Computed values

B2 CoFe | r2SCAN (remark: without LO-TO splitting) | highest zone-center phonon 279 cm-1
cubic Si3N4, +1.5% axial strain in the [111] direction | PBEsol | lowest optical phonon at the zone centre (negative if imaginary) 303.0 cm⁻¹ | mean lattice thermal conductivity at 300 K 105.5 W/(m K) | lattice thermal conductivity across the c axis at 300 K 105.1 W/(m K) | lattice thermal conductivity along the c axis at 300 K 106.2 W/(m K) | mean lattice thermal conductivity at 300 K with a single isotope of each element 108.4 W/(m K) [expt.: unstrained Si3N4 (P63/m): thermal conductivity = 69 W/(m K) (in the basal plane, 300 K); unstrained Si3N4 (phase not stated): thermal conductivity = 30 W/(m K) (dense ceramic); unstrained Si3N4 (β, P63/m): thermal conductivity = 180 W/(m K) (along c, from thermal diffusivity)]
hexagonal MgGe5 (P-62m) | PBEsol | density 5.823 g/cm³ | mean distance to the nearest neighbour 2.938 Å | lattice constant a 5.098 Å | lattice constant c 4.909 Å | mean distance from the Ge site to its 12 nearest neighbours 2.965 Å
MgSi (Pnma) | MS-PBEl (remark: doubtful: it includes the strain energy of another functional's geometry) | formation energy -0.01 eV/atom
monoclinic BaZrAsPO8 (Cm) | PBEsol | formation energy -2.57 eV/atom
hexagonal Cu2Zn4GeSi (P-6m2) | SOGGA | volume 14.3 Å³/atom
orthorhombic K3NaAg2Te3 (Amm2) | SevenNet-l3i5 (machine-learned potential) | formation energy -0.73 eV/atom
CaTi2Se5 (C2) | PBEsol | volume 23.6 Å³/atom
trigonal ScGaAl2N4 (P3m1), +0.5% axial strain in the [0001] direction | HSE06+BSE | binding energy of the lowest direct exciton 0.345 eV | energy of the lowest bright exciton 3.931 eV | refractive index at 589 nm with excitons 2.418
rhombohedral ordered In0.25Al0.75Sb (R3m) | r2SCAN (remark: doubtful) | lattice thermal conductivity along the c axis at 300 K 11.73 W/(m K)
cubic Hf3TiCN3 (Pm-3m) | MACE-MPA-0 (machine-learned potential) | lowest optical phonon at the zone centre (negative if imaginary) 132.3 cm⁻¹
tetragonal Na2CsNbO4 (I-42m), -2% biaxial strain parallel to (001) | r2SCAN+D3(BJ) | lowest optical phonon at the zone centre (negative if imaginary) 90.95 cm⁻¹ | mean electronic relative permittivity 2.889 | long-wavelength refractive index (mean over directions) 1.700 | birefringence (extraordinary less ordinary index) 0.013
tetragonal MgIn2Se4 (P-42m) | r2SCAN | volume 28.7 Å³/atom
rhombohedral NiAlO3 (R-3) | r2SCAN+rVV10 | volume 8.7 Å³/atom
LaFeMoC2 (I-4m2) | TM | volume 13.5 Å³/atom
chalcopyrite CuInSe2 (I-42d) | r2SCAN (remark: without LO-TO splitting) | highest zone-center phonon 211 cm-1 [expt.: highest zone-centre phonon = 212 cm⁻¹ (unpolarised far-infrared reflectivity)]
tetragonal B2PAs (P-4m2), at 8 GPa | LDA | lowest optical phonon at the zone centre (negative if imaginary) 248.5 cm⁻¹
monoclinic Au2Ge2BiSb (Pm), -0.5% axial strain in the [001] direction | r2SCAN | lowest optical phonon at the zone centre (negative if imaginary) 37.73 cm⁻¹
trigonal GaAl5N5P (P3m1), +2% biaxial strain parallel to (0001) | r2SCAN | density of states within about 0.4 eV of the Fermi level 0.038 states/eV per atom | mean in-plane stress, positive in tension 5.936 GPa
tetragonal CaPtTe (I4_1md) | PET-OMat-S (machine-learned potential) | lowest optical phonon at the zone centre (negative if imaginary) 31.77 cm⁻¹
monoclinic Cu2GaAlTe2Se2 (C2) | PBEsol | formation energy -0.37 eV/atom
monoclinic Mn4ZnSSeTe3 (Cm) | MACE-MPA-0 (machine-learned potential) (remark: not the ground state; without LO-TO splitting) | highest zone-center phonon 279 cm-1
K4STe (R-3m) | PET-OMat-S (machine-learned potential) | elastic constant C44 8.83 GPa | Poisson's ratio (Hill average) 0.286 | longitudinal speed of sound in a polycrystal 3.414 km/s | transverse speed of sound in a polycrystal 1.868 km/s | elastic Debye temperature 180.7 K
monoclinic ordered Mg0.75Zn0.25O (C2/m), +1.6% biaxial strain parallel to (010) | PBEsol+D3(BJ) | theoretical band gap 3.09 eV